Calculated properties

HfZrSi2O8 in I-4, +2% axial strain in the [001] direction
functional: PET-MAD-S 1.6 (machine-learned potential)
cell volume per atom: 9.9 A^3/atom

YPt2Ga2 in I4/mmm, -4.5% (110) biaxial strain
functional: GGA-PBE
cell volume per atom: 18.7 A^3/atom

Pb2HfTiO6 in Imm2
functional: GGA-PBEsol
cell volume per atom: 13.2 A^3/atom

Co4SiGe3 in Cm
functional: GGA-PBE
cell volume per atom: 13.2 A^3/atom

ZrWC2 in Pmm2
functional: GGA-PBE
cell volume per atom: 11.9 A^3/atom

BaCaZr2O6 in P4/mmm
functional: GGA-PBEsol
cell volume per atom: 14.2 A^3/atom

NbOS in Cmmm
functional: AM05
cell volume per atom: 15.2 A^3/atom

rock-salt NaF in Fm-3m, under an applied pressure of 3 GPa
functional: r²SCAN+rVV10
cell volume per atom: 11.3 A^3/atom
experiment: NaF (Fm-3m) at ambient pressure: volume 12.49 Å³/atom (341 K, diffraction)

B1 GaN
functional: GGA-PBE
cell volume per atom: 9.7 A^3/atom
experiment: GaN (P63mc): volume 11.52 Å³/atom (diffraction)

AuCu3Sn4 in P2/m, +1.6% (001) biaxial strain
functional: GGA-PBE
cell volume per atom: 20.8 A^3/atom

AuCd3 in Pm-3m, +0.8% biaxial strain in the (001) plane
functional: MACE-MPA-0 (machine-learned potential)
cell volume per atom: 20.5 A^3/atom
experiment: unstrained AuCd3 (P63cm): volume 20.38 Å³/atom (diffraction)

ZnFeO2 in P4/mmm
functional: r²SCAN
cell volume per atom: 9.8 A^3/atom

B1 LiCl, -1% (001) biaxial strain
functional: PBE+D4
cell volume per atom: 16.2 A^3/atom
experiment: unstrained LiCl (Fm-3m): volume 17.00 Å³/atom (diffraction)

MnFe2Ni3 in P4/mmm
functional: GGA-PBE
cell volume per atom: 11.4 A^3/atom

VW2MoS8 in P3m1
functional: PBE+D3(BJ)
cell volume per atom: 17.1 A^3/atom

Mo2Re in Fmmm, +2% biaxial strain in the (001) plane
functional: PET-OMat-S (machine-learned potential)
cell volume per atom: 15.9 A^3/atom